magnesium metasilicate post-perovskite
functional: r2SCAN, harmonic
lowest Γ-point optical phonon frequency (r2SCAN, negative if imaginary): 207 cm^-1
frequency of the top phonon branch at Γ at the r2SCAN level, ignoring LO-TO splitting: 828 cm^-1
r2SCAN frequency of the softest cell-doubling mode (imaginary shown as negative): 110 cm^-1
largest imaginary phonon frequency (r2SCAN, given as negative, 0 if none): 0 cm^-1
maximum phonon frequency (r2SCAN): 948 cm^-1
average phonon frequency (r2SCAN): 489 cm^-1
experimental value: MgSiO3 (R-3): highest zone-centre phonon 802 cm⁻¹ (powder, 293 K, Raman spectroscopy)

beta-Si3N4 (P63/m)
functional: r2SCAN, harmonic
lowest Γ-point optical phonon frequency (r2SCAN, negative if imaginary): 185 cm^-1
frequency of the top phonon branch at Γ at the r2SCAN level, ignoring LO-TO splitting: 1069 cm^-1
r2SCAN frequency of the softest cell-doubling mode (imaginary shown as negative): 101 cm^-1
largest imaginary phonon frequency (r2SCAN, given as negative, 0 if none): 0 cm^-1
maximum phonon frequency (r2SCAN): 1145 cm^-1
average phonon frequency (r2SCAN): 625 cm^-1
experimental value: highest zone-centre phonon 1047 cm⁻¹ (Raman)

Dy2Zr2N3 (C2/m)
functional: r2SCAN, harmonic
lowest Γ-point optical phonon frequency (r2SCAN, negative if imaginary): 118 cm^-1
frequency of the top phonon branch at Γ at the r2SCAN level, ignoring LO-TO splitting: 528 cm^-1
r2SCAN frequency of the softest cell-doubling mode (imaginary shown as negative): 63 cm^-1
largest imaginary phonon frequency (r2SCAN, given as negative, 0 if none): 0 cm^-1
maximum phonon frequency (r2SCAN): 532 cm^-1
average phonon frequency (r2SCAN): 281 cm^-1

CoNiY (No. 74)
functional: r2SCAN, harmonic
lowest Γ-point optical phonon frequency (r2SCAN, negative if imaginary): 116 cm^-1
frequency of the top phonon branch at Γ at the r2SCAN level, ignoring LO-TO splitting: 248 cm^-1
r2SCAN frequency of the softest cell-doubling mode (imaginary shown as negative): 52 cm^-1
largest imaginary phonon frequency (r2SCAN, given as negative, 0 if none): 0 cm^-1
maximum phonon frequency (r2SCAN): 248 cm^-1
average phonon frequency (r2SCAN): 158 cm^-1

ZnMn2Se4 (Fd-3m)
functional: r2SCAN, harmonic
lowest Γ-point optical phonon frequency (r2SCAN, negative if imaginary): 72 cm^-1
frequency of the top phonon branch at Γ at the r2SCAN level, ignoring LO-TO splitting: 258 cm^-1
r2SCAN frequency of the softest cell-doubling mode (imaginary shown as negative): 44 cm^-1
largest imaginary phonon frequency (r2SCAN, given as negative, 0 if none): 0 cm^-1
maximum phonon frequency (r2SCAN): 258 cm^-1
average phonon frequency (r2SCAN): 147 cm^-1

cementite-type PPd3
functional: r2SCAN, harmonic
lowest Γ-point optical phonon frequency (r2SCAN, negative if imaginary): -9 cm^-1
frequency of the top phonon branch at Γ at the r2SCAN level, ignoring LO-TO splitting: 407 cm^-1
r2SCAN frequency of the softest cell-doubling mode (imaginary shown as negative): 28 cm^-1
largest imaginary phonon frequency (r2SCAN, given as negative, 0 if none): -9 cm^-1
maximum phonon frequency (r2SCAN): 407 cm^-1

Ag2CdSiTe4 (No. 82)
functional: r2SCAN, harmonic
lowest Γ-point optical phonon frequency (r2SCAN, negative if imaginary): 24 cm^-1
frequency of the top phonon branch at Γ at the r2SCAN level, ignoring LO-TO splitting: 330 cm^-1
r2SCAN frequency of the softest cell-doubling mode (imaginary shown as negative): 24 cm^-1
largest imaginary phonon frequency (r2SCAN, given as negative, 0 if none): 0 cm^-1
maximum phonon frequency (r2SCAN): 348 cm^-1
average phonon frequency (r2SCAN): 122 cm^-1

AgInSSe (No. 9)
functional: r2SCAN+rVV10, harmonic
lowest Γ-point optical phonon frequency (r2SCAN, negative if imaginary): 22 cm^-1
frequency of the top phonon branch at Γ at the r2SCAN level, ignoring LO-TO splitting: 319 cm^-1
r2SCAN frequency of the softest cell-doubling mode (imaginary shown as negative): 24 cm^-1
largest imaginary phonon frequency (r2SCAN, given as negative, 0 if none): 0 cm^-1
maximum phonon frequency (r2SCAN): 336 cm^-1
average phonon frequency (r2SCAN): 148 cm^-1

Pb5Zr2Ti3O15 (Pmm2)
functional: r2SCAN, harmonic
lowest Γ-point optical phonon frequency (r2SCAN, negative if imaginary): 15 cm^-1
frequency of the top phonon branch at Γ at the r2SCAN level, ignoring LO-TO splitting: 736 cm^-1
r2SCAN frequency of the softest cell-doubling mode (imaginary shown as negative): -42 cm^-1
largest imaginary phonon frequency (r2SCAN, given as negative, 0 if none): -42 cm^-1
maximum phonon frequency (r2SCAN): 866 cm^-1

Ba7CaO16 (No. 8)
functional: r2SCAN, harmonic
lowest Γ-point optical phonon frequency (r2SCAN, negative if imaginary): 62 cm^-1
frequency of the top phonon branch at Γ at the r2SCAN level, ignoring LO-TO splitting: 921 cm^-1
r2SCAN frequency of the softest cell-doubling mode (imaginary shown as negative): 41 cm^-1
largest imaginary phonon frequency (r2SCAN, given as negative, 0 if none): 0 cm^-1
maximum phonon frequency (r2SCAN): 921 cm^-1
average phonon frequency (r2SCAN): 261 cm^-1

Cs2Zn3GeSb4 (C222)
functional: r2SCAN, harmonic
lowest Γ-point optical phonon frequency (r2SCAN, negative if imaginary): -22 cm^-1
frequency of the top phonon branch at Γ at the r2SCAN level, ignoring LO-TO splitting: 204 cm^-1
r2SCAN frequency of the softest cell-doubling mode (imaginary shown as negative): -32 cm^-1
largest imaginary phonon frequency (r2SCAN, given as negative, 0 if none): -32 cm^-1
maximum phonon frequency (r2SCAN): 205 cm^-1

BiLuO2 (No. 166)
functional: r2SCAN, harmonic
lowest Γ-point optical phonon frequency (r2SCAN, negative if imaginary): 53 cm^-1
frequency of the top phonon branch at Γ at the r2SCAN level, ignoring LO-TO splitting: 566 cm^-1
r2SCAN frequency of the softest cell-doubling mode (imaginary shown as negative): 32 cm^-1
largest imaginary phonon frequency (r2SCAN, given as negative, 0 if none): 0 cm^-1
maximum phonon frequency (r2SCAN): 567 cm^-1
average phonon frequency (r2SCAN): 238 cm^-1

La3AgGeS7 (P63), element: Ag
functional: r2SCAN, harmonic
lowest Γ-point optical phonon frequency (r2SCAN, negative if imaginary): 35 cm^-1
frequency of the top phonon branch at Γ at the r2SCAN level, ignoring LO-TO splitting: 419 cm^-1
r2SCAN frequency of the softest cell-doubling mode (imaginary shown as negative): 30 cm^-1
largest imaginary phonon frequency (r2SCAN, given as negative, 0 if none): 0 cm^-1
maximum phonon frequency (r2SCAN): 430 cm^-1
average phonon frequency (r2SCAN): 187 cm^-1

CrO7SbY2 (No. 74)
functional: harmonic phonons (r2SCAN, with PBEsol+U's Born charges)
lowest Γ-point optical phonon frequency (r2SCAN, negative if imaginary): 45 cm^-1
frequency of the top phonon branch at Γ at the r2SCAN level, ignoring LO-TO splitting: 791 cm^-1
r2SCAN frequency of the softest cell-doubling mode (imaginary shown as negative): 51 cm^-1
largest imaginary phonon frequency (r2SCAN, given as negative, 0 if none): 0 cm^-1
maximum phonon frequency (r2SCAN): 802 cm^-1
average phonon frequency (r2SCAN): 371 cm^-1

Nb4O5 (Cmmm)
functional: r2SCAN, harmonic
lowest Γ-point optical phonon frequency (r2SCAN, negative if imaginary): 136 cm^-1
frequency of the top phonon branch at Γ at the r2SCAN level, ignoring LO-TO splitting: 585 cm^-1
r2SCAN frequency of the softest cell-doubling mode (imaginary shown as negative): 50 cm^-1
largest imaginary phonon frequency (r2SCAN, given as negative, 0 if none): 0 cm^-1
maximum phonon frequency (r2SCAN): 691 cm^-1
average phonon frequency (r2SCAN): 338 cm^-1

IrSnZr (No. 189)
functional: r2SCAN, harmonic
lowest Γ-point optical phonon frequency (r2SCAN, negative if imaginary): 69 cm^-1
frequency of the top phonon branch at Γ at the r2SCAN level, ignoring LO-TO splitting: 215 cm^-1
r2SCAN frequency of the softest cell-doubling mode (imaginary shown as negative): -82 cm^-1
largest imaginary phonon frequency (r2SCAN, given as negative, 0 if none): -82 cm^-1
maximum phonon frequency (r2SCAN): 240 cm^-1